Calculated properties

We ran PET-MAD-S 1.6 (machine-learned potential) on the cadmium mercury selenide CdHg₃Se₄ (R3m) (under 0.5 GPa) and found that its volume is 29.3 Å³/atom.
When intermetallic CsIn₂ (Imma) is calculated with DFT (PBEsol), the density of states within about 0.2 eV of the Fermi level is 0.797 states/eV per atom, the shear modulus (Hill average) is 10.38 GPa, the Young's modulus (Hill average) is 26.82 GPa, the Poisson's ratio (Hill average) is 0.291, the longitudinal speed of sound in a polycrystal is 2.468 km/s and the transverse speed of sound in a polycrystal is 1.339 km/s.
When Ta2Si (I4/mcm) (+2.4% uniaxial strain along [100]) is calculated with HSE06 hybrid DFT, the lowest optical phonon at the zone centre (negative if imaginary) is 113.4 cm⁻¹.
We ran r2SCAN meta-GGA on the calcium titanium copper germanide CaTiCu₂Ge (I4̄m2) and found that its density of states within about 0.2 eV of the Fermi level is 0.507 states/eV per atom, its Drude plasma energy (mean over directions) is 2.415 eV, its Drude plasma energy (in the basal plane) is 2.837 eV, its Drude plasma energy (along c) is 1.184 eV, its resistivity times mean free path, ρλ (mean over directions) is 25.38 10⁻¹⁶ Ω m² and its resistivity times mean free path, ρλ (in the basal plane) is 18.87 10⁻¹⁶ Ω m².
We ran DFT-LDA on In₂AlGaS₂TeSe (Pm) and found that its calculated band gap is 0.80 eV.
When the niobium telluride NbTe₂ (R3m) is calculated with r2SCAN+rVV10 (remark: without LO-TO splitting), the highest zone-center phonon is 237 cm-1. Experimentally, NbTe2 (monoclinic distorted 1T, C2/m) has a highest zone-centre phonon of 254.1 cm⁻¹ (Raman spectroscopy).
We ran PET-OMat-S (machine-learned potential) on Sr₂Zn₂O₂SeTe (P3m1) and found that its bulk modulus is 50 GPa.
We ran r2SCAN meta-GGA on the potassium strontium hafnium oxide KSrHf₂O₆ (P4/mmm) and found that its volume is 14.1 Å³/atom.